DFT results

Calculations on Au$_{2}$SrZn$_{4}$ (P4$_{2}$/mnm) with r2SCAN yield a magnetic moment of 0.0 μB/atom.
Calculations on the (0 0 1) Cu$_{2}$RhZr surface (I4/mmm) with r2SCAN+rVV10 yield a surface energy of 2.3 J/m2.
With r2SCAN+rVV10, we obtain for stannum indium sulfide (R3m) a magnetic moment of 0.0 μB/atom.
Calculations on Zr2Ta2C3 (R-3m) with r2SCAN yield a volume of 13 Å³/atom.
With r2SCAN+rVV10, we obtain for ordered Mg$_{0.5}$Zn$_{0.5}$Te (P-4m2) a volume of 31 Å³/atom.
With DD-RSH-CAM with spin-orbit coupling, we obtain for CdZn3Se4 (P-43m) a calculated excess of the least direct gap over the band gap by DD-RSH-CAM of 0.00 eV.
With r2SCAN, we obtain for a neutral lanthanum vacancy in GeHLaRu (P4/nmm) (under lanthanum-rich conditions) a formation energy of 4.9 eV.
With r2SCAN, we obtain for CoLaOSb (P4/nmm) a shear modulus of 41 GPa and a Young's modulus of 105 GPa.
With HSE06, we obtain for CsPZn (P4/nmm) a calculated least direct gap of 0.83 eV.
Calculations on Cu$_{2}$GeS$_{4}$Sr (P3$_{2}$21) with r2SCAN+rVV10 yield a volume of 20 Å³/atom. In experiments on Cu2GeS4Sr (P32), the volume is 20.81 Å³/atom (diffraction).
Calculations on a phosphorus interstitial in orthorhombic ruthenium sesquisilicide with r2SCAN yield a volume that one added P atom takes up of 9.0 Å³ and a change of the cell's net moment with one P atom added of 0.00 μB.
Calculations on InTi$_{2}$W (Fm-3m) with r2SCAN+rVV10 yield a magnetic moment of 0.0 μB/atom.